GFN1-xTB (tight binding) run on AlB3N2P2 [Imm2] (remark: doubtful: it relaxed to a cell whose proportions differ from the given one's by over 8%) finished: V/N = 13.4 Å³/atom
DFT (LDA) run on hexagonal Mg2LaCu9 [P63/mmc] finished: V/N = 14.0 Å³/atom
rigid-ion Morse (force field) run on SnSiO4 [R-3m], at 8 GPa finished: V/N = 20.6 Å³/atom
PET-OMat-S (machine-learned potential) run on MnCoNi2 [Pmmm], -2.4% uniaxial strain along [100] finished: V/N = 11.2 Å³/atom
DFT (LDA) run on hexagonal Cd3BiNAs2 [P-6m2], 3 GPa finished: V/N = 24.2 Å³/atom
DFT (LDA) run on monoclinic Ga2Al2N3Sb [Pm] finished: V/N = 14.1 Å³/atom
PET-OMat-S (machine-learned potential) run on hexagonal NbMoN2 [P-6m2] finished: V/N = 10.6 Å³/atom
DFT (LDA) run on Sn2GeSe6 [P-31m], +1.2% biaxial strain in the (0001) plane finished: V/N = 23.8 Å³/atom
MACE-MPA-0 (machine-learned potential) run on cubic calcium hexaboride [Pm-3m] finished: V/N = 10.1 Å³/atom; vs observed: volume 10.17 Å³/atom (diffraction)
AM05 run on rocksalt zirconium nitride [Fm-3m], +1.5% [001] uniaxial strain finished: V/N = 11.9 Å³/atom; vs observed: unstrained ZrN (Fm-3m): volume 11.99 Å³/atom (diffraction)
PBE+D3(BJ) run on trigonal WReS3Se [P3m1] finished: V/N = 18.0 Å³/atom
DFT (PBE) run on Ti2PdSi3 [C222] finished: V/N = 14.7 Å³/atom
GFN1-xTB (tight binding) run on Co4NiSi10 [C2/m] finished: V/N = 13.8 Å³/atom
DFT (PBEsol) run on 2H-gallium antimonide finished: V/N = 28.4 Å³/atom
DFT (PBE) run on hexagonal titanium dioxide [P6222], 6 GPa finished: V/N = 18.7 Å³/atom; vs observed: TiO2 (P42/mnm) at ambient pressure: volume 10.41 Å³/atom (diffraction)
PET-OMat-S (machine-learned potential) run on VNbC2 [R-3m] finished: V/N = 10.2 Å³/atom
PET-OMat-S (machine-learned potential) run on tetragonal Y3Ti3Al2C2 [P4mm] finished: V/N = 18.8 Å³/atom
CHGNet 0.3.0 (machine-learned potential) run on rhombohedral Li8VO6 [R-3], (0001) biaxial strain, ε = +0.75% finished: V/N = 8.6 Å³/atom
PBE+D3(BJ) run on orthorhombic CdZn3S2Te2 [Amm2], Imm2-type ordering finished: V/N = 25.3 Å³/atom
DFT (PBE) run on alpha-AgSbS2 [C2/c], -0.75% uniaxial strain along [001] finished: V/N = 24.6 Å³/atom; vs observed: unstrained AgSbS2 (C2/c): volume 23.17 Å³/atom (diffraction)
DFT (PBEsol) run on tetragonal Ta2WRu9 [P4/mmm], (001) biaxial strain, ε = +0.5% finished: V/N = 14.3 Å³/atom
DFT (r2SCAN) run on CsSbI4 [Cmmm] finished: V/N = 54.8 Å³/atom
optB88-vdW run on cubic Y3InC [Pm-3m] finished: V/N = 23.6 Å³/atom
DFT (PBEsol) run on monoclinic GeSi5N8 [Pm], (001) biaxial strain, ε = +2% finished: V/N = 11.0 Å³/atom